DFT results

tantalum niobium antimonide Ta5NbSb2 (space group P-4m2), ε_biax = -1% in the (001) plane / DFT-PBE / V/N 18.3 Å³/atom
VSeTe (space group P-6m2) / PBE+D3(BJ) / V/N 21.3 Å³/atom
BaSrF2Br2 (space group R-3m) / DFT-PBEsol / V/N 28.0 Å³/atom
C (space group R-3m), -2% biaxial strain in the (0001) plane / rev-vdW-DF2 / V/N 8.6 Å³/atom; vs experimental value: unstrained C (Fd-3m): volume = 5.67 Å³/atom (303 K, diffraction)
GeSi3 (space group Pmn21) / DFT (r2SCAN) / V/N 20.8 Å³/atom
gallium aluminum selenide GaAlSe3 (space group C2/m), at 1 GPa / PET-MAD-S 1.6 (machine-learned potential) / V/N 22.1 Å³/atom
barium mercury oxide BaHgO2 (space group R-3m) / DFT-PBEsol (remark: doubtful) / V/N 23.3 Å³/atom; vs experimental value: BaHgO2 (P6322): volume = 20.59 Å³/atom (diffraction)
indium oxide In2O3 (space group P-3m1) / PBE+D3(BJ) / V/N 12.6 Å³/atom; vs experimental value: In2O3 (R-3c): volume = 12.61 Å³/atom (diffraction)
Ba2ZrTiO6 (space group P4/mmm) / DFT (LDA) / V/N 13.4 Å³/atom
potassium lithium niobium oxide KLiNb2O6 (space group R3m), R3m site ordering, fraction of unlike pairs = 70% / DFT (r2SCAN) / V/N 14.5 Å³/atom
CuAu-ordered InGaSb2 (space group P-4m2) / DFT (LDA) / V/N 30.3 Å³/atom
CaSrTi2O6 (space group Fm-3m) / DFT-PBE / V/N 12.0 Å³/atom